PBEsol run on cubic perovskite MgKF3, at 9 GPa (remark: without LO-TO splitting) finished: ω_max(Γ) = 585 cm⁻¹; vs experiment: MgKF3 (Pm-3m): highest zone-centre phonon 457 cm⁻¹ (at room temperature, by far-infrared reflectivity, on a single crystal)
LDA+U run on MgGeO2 (space group R-3m) finished: conduction-band effective mass = 0.51 m₀
PBEsol run on MoTaC2 (space group P-3m1) (remark: without LO-TO splitting) finished: ω_max(Γ) = 667 cm⁻¹
PBEsol run on A15 GaMo3 finished: DOS near E_F (about ±0.2 eV) = 0.438 states/eV per atom, Hill shear modulus = 127.5 GPa, modulus of elasticity (Hill average) = 326.8 GPa, C11 = 462.5 GPa, C12 = 142.9 GPa, C44 = 109.6 GPa
PET-MAD-S 1.6 (machine-learned potential) run on RuVNbC (space group P-6m2) finished: Hill shear modulus = 72.27 GPa, modulus of elasticity (Hill average) = 196.5 GPa, C11 = 382.1 GPa, C12 = 126.0 GPa, C13 = 168.2 GPa, C33 = 418.2 GPa
PBE+D3 run on CuAu-ordered Ga0.5Al0.5As (space group P-4m2) (remark: doubtful) finished: ⟨ε_∞⟩ = 11.59, zero-frequency electronic refractive index (directional average) = 3.404
PBEsol run on hcp Hf finished: density ρ = 13.77 g cm⁻³, mean nearest-neighbour distance = 3.089 Å, lattice constant a = 3.157 Å, lattice parameter c = 4.989 Å, mean distance between the hafnium site and the 12 closest atoms = 3.123 Å; vs experiment: density 13.4 g/cm³ (298 K), a = 3.2, c = 5.06 Å (hcp, 293 K)
r²SCAN run on hcp Sc, uniaxial [0001] strain of -1.5% finished: DOS near E_F (about ±0.2 eV) = 1.864 states/eV per atom, mean Fermi velocity ⟨v_F⟩ = 2.462 10⁵ m/s, unscreened plasma energy averaged over polarisation directions = 3.871 eV, in-plane Drude plasma frequency = 3.189 eV, Drude plasma energy ħω_p along the c axis = 4.962 eV, bulk resistivity × MFP, directional mean = 9.066 10⁻¹⁶ Ω m²